Computed values

r2SCAN+rVV10 predicts that FrAmSe4 (P4/nbm) has a cell volume per atom of 30.6 Å^3/atom.
r²SCAN predicts that CuScB4 (Pbam, #55) has a cell volume per atom of 9.1 Å^3/atom.
r²SCAN gives CuLi2NaH4 (I-42m, #121) a cell volume per atom of 9.9 Å^3/atom.
r2SCAN+rVV10 gives Na2YbCdSb2 (Pmc21) a cell volume per atom of 27.0 Å^3/atom.
r²SCAN gives Zr4As3P (R-3m) a cell volume per atom of 19.9 Å^3/atom.
r2SCAN+U predicts that Na2VO9S2 (P2_12_12_1, #19) has a cell volume per atom of 12.8 Å^3/atom.
r²SCAN predicts that NiY (Cmcm, #63) has a cell volume per atom of 20.1 Å^3/atom. In experiments on NiY (Pnma), the volume is 20.34 Å³/atom (diffraction).
r²SCAN gives Ga2ZnMg (Pnma, #62) a cell volume per atom of 17.3 Å^3/atom.
r²SCAN gives Sc6RhAl3 (P21/m) a cell volume per atom of 19.8 Å^3/atom.
r2SCAN+rVV10 gives VSe3 (P2_1/m, #11) a cell volume per atom of 21.2 Å^3/atom.
r²SCAN gives CdNaF4 (P2_1/c, #14) a cell volume per atom of 14.7 Å^3/atom.
r2SCAN+U+rVV10 gives CrCaRb2Cl6 (I4/mmm, #139) a cell volume per atom of 27.5 Å^3/atom.
r2SCAN+U+rVV10 predicts that K3Na3MnCl8 (R-3m) has a cell volume per atom of 26.5 Å^3/atom.
r²SCAN gives IrCoMn6 (Amm2, #38) a cell volume per atom of 13.6 Å^3/atom.
r²SCAN gives Fe2La3Si2N3 (I4/mmm, #139) a cell volume per atom of 16.2 Å^3/atom.
r²SCAN gives Au5Pd6S (Immm, #71) a cell volume per atom of 16.1 Å^3/atom.
r²SCAN predicts that Sn2Pt5Rh (Pbam, #55) has a cell volume per atom of 16.1 Å^3/atom.
r²SCAN predicts that Ni4MgCa2Sb3 (P-4m2, #115) has a cell volume per atom of 19.1 Å^3/atom.
r²SCAN gives IrCo4Sc5 (P4/mmm, #123) a cell volume per atom of 15.7 Å^3/atom.
r²SCAN gives Al4CuNiSr2 (Amm2, #38) a cell volume per atom of 21.2 Å^3/atom.
r²SCAN gives Mn2WTi (Fm-3m, #225) a cell volume per atom of 13.0 Å^3/atom.
r²SCAN gives TaLuRa2O6 (Fm-3m, #225) a cell volume per atom of 15.2 Å^3/atom.
r2SCAN+rVV10 predicts that LaY3Se4 (P63/mmc) has a cell volume per atom of 24.8 Å^3/atom.
r2SCAN+rVV10 gives BaLaAg2Sb2 (P-3m1) a cell volume per atom of 28.9 Å^3/atom.
r²SCAN gives V8Ga (Fmmm) a cell volume per atom of 13.6 Å^3/atom.
r2SCAN+U predicts that TiCu3Ba4O9 (Pm-3n, #223) has a cell volume per atom of 14.5 Å^3/atom.
r²SCAN gives SnGaPdCa (R3m, #160) a cell volume per atom of 22.8 Å^3/atom.
r²SCAN predicts that Zn3Ir4Si (I4/mmm, #139) has a cell volume per atom of 13.3 Å^3/atom.
r2SCAN+U predicts that V6O13 (C2/m, #12) has a cell volume per atom of 11.4 Å^3/atom. In the lab, V6O13 (C2/m) shows a volume of 11.49 Å³/atom (diffraction).
r²SCAN gives IrSrSiO6 (P312, #149) a cell volume per atom of 12.8 Å^3/atom.
r²SCAN gives NiTi6Ge2 (P-62m, #189) a cell volume per atom of 15.8 Å^3/atom.
r²SCAN predicts that Ir2GaAl (Fm-3m) has a cell volume per atom of 13.6 Å^3/atom.